{"formula": "AlNbO4", "sg": "Cmmm, #65", "xc": "r²SCAN", "remark": "without LO-TO splitting", "maximum zone-center phonon frequency (no LO-TO splitting) [cm^-1]": 838}
{"formula": "HAlO2", "case": "free-standing 2D crystal, +2.4% uniaxial strain in its plane, at right angles to a shortest lattice vector, other dimensions held", "xc": "GGA-PBEsol", "conduction band minimum below the vacuum level [eV]": 1.4}
{"formula": "Al4Sb3As", "sg": "P-43m", "xc": "HSEsol", "theoretical smallest valence-to-conduction band gap at the same k-point [eV]": 1.575}
{"formula": "ScTaO4", "sg": "Cmc21, #36", "case": "at 5 GPa", "xc": "GGA-PBEsol", "atomic volume [Å3/atom]": 12}
{"formula": "PdSiC", "sg": "F-43m, #216", "xc": "PET-OMat-S (machine-learned potential)", "atomic volume [Å3/atom]": 14}
{"formula": "GeSi2", "sg": "C2/m, #12", "case": "+1.2% uniaxial strain along [100]", "xc": "GGA-PBEsol", "strain energy per atom [meV per atom]": 1.476, "uniaxial stress σ (positive in tension) [GPa]": 1.898}
{"formula": "Mo4S7Se", "sg": "R3m", "xc": "SevenNet-l3i5 (machine-learned potential)", "K0 [GPa]": 67}
{"formula": "Ga5AlN6", "sg": "P31m", "xc": "GGA-PBE", "static relative permittivity": 10}
{"formula": "In3GaTe4", "sg": "I-42m, #121", "xc": "GGA-PBE", "remark": "without LO-TO splitting", "maximum zone-center phonon frequency (no LO-TO splitting) [cm^-1]": 194}
{"formula": "Heusler Ni2MnSn", "sg": "Fm-3m, #225", "xc": "r²SCAN", "magnetization M [μB/atom]": 1.1, "lab value": "saturation moment per atom = 1 μB (L2_1 Heusler, 3 K, SQUID M(H) extrapolated from 7 T)"}
{"formula": "GaBO2S", "sg": "Ima2, #46", "xc": "HSE06@PBE", "theoretical electronic band gap [eV]": 2.7}
{"formula": "cuprite (Cu2O)", "xc": "AM05", "remark": "without LO-TO splitting", "maximum zone-center phonon frequency (no LO-TO splitting) [cm^-1]": 649, "lab value": "highest zone-centre phonon = 605 cm⁻¹ (cuprite, single crystal, infrared reflectance with Kramers-Kronig transformation)"}